crystal; space group; system; functional; remark; result; lab value
LiLu₂RuO₆; P2₁/c; -; DFT-LDA; -; calculated band gap 0.00 eV; -
Y₂Ir₂Cd; Immm; -; hybrid DFT (HSE06); -; density of states within about 0.2 eV of the Fermi level 0.343 states/eV per atom; -
GaAl₄As₂Bi₃; I4̄m2; fixed GaAl₄As₂Sb₃ cell; DFT (r2SCAN); -; "mean distance to the nearest neighbour 2.574 Å; mean distance from the Bi site to its 4 nearest neighbours 2.665 Å"; -
Ga3PAs2; Imm2; -; DFT (r2SCAN); -; calculated band gap 1.38 eV; -
ordered Sn₀.₃₇₅Ge₀.₆₂₅; Cm; biaxially strained by +1% in the (001) plane; hybrid DFT (HSE06); -; calculated band gap 0.00 eV; -
RbSc₂Cl₇; Cmmm; -; PET-MAD-S 1.6 (machine-learned potential); -; energy of formation -2.36 eV/atom; -
alpha-SnSe; Pnma; -1.6% uniaxial strain along [100]; PBEsol0; -; calculated smallest direct gap 1.878 eV; unstrained SnSe (orthorhombic (GeS-type, Pnma)): smallest direct gap = 1.07 eV (single crystal, 20 K, photoreflectance)
iron monoaluminide (FeAl); Cmcm; -; hybrid DFT (HSE06); -; calculated band gap 0.00 eV; FeAl (Pm-3m): band gap = 0 eV (metallic, no gap)
ordered Zr₂.₅Ti₀.₅Sn; I4/mmm; sheared by +1.5% between the [001] and [110] axes; hybrid DFT (HSE06); -; "density of states within about 0.2 eV of the Fermi level 0.819 states/eV per atom; energy relative to the unstrained cell 1.262 meV/atom; shear stress 1.260 GPa"; -
MoSi2-type Au₂Al; -; biaxially strained by +2% in the (110) plane; PET-OMAD-S (machine-learned potential); -; lowest optical phonon at the zone centre (negative if imaginary) 68.04 cm⁻¹; -
Al₂AsPSe₈; P1; fixed Sc₂AsPSe₈ cell; PBE0; -; calculated smallest direct gap 2.157 eV; -
indium(III) sulfide (In₂S₃); C2/m; -; DFT (r2SCAN); -; "lowest optical phonon at the zone centre (negative if imaginary) 43.41 cm⁻¹; mean electronic relative permittivity 7.096; long-wavelength refractive index (mean over directions) 2.664"; "In2S3 (I41/amd): electronic permittivity = 6.5; In2S3 (γ, P-3m1): refractive index = 2.84 (300 K, Sb-doped)"
BiAsSe₂Te; P2₁/m; 3 GPa; HSE12s; -; calculated smallest direct gap 0.525 eV; -
PtCu₂Al; F4̄3m; -; MACE-MPA-0 (machine-learned potential); without LO-TO splitting; top optical phonon 260 cm-1; -
AgZnGaSe3; Cm; -; HLE17; -; calculated smallest direct gap 0.862 eV; -
In₂Ga₂BAs₅; I4̄m2; uniaxially strained by +4.5% along [110]; DFT (PBEsol); -; lowest optical phonon at the zone centre (negative if imaginary) 43.29 cm⁻¹; -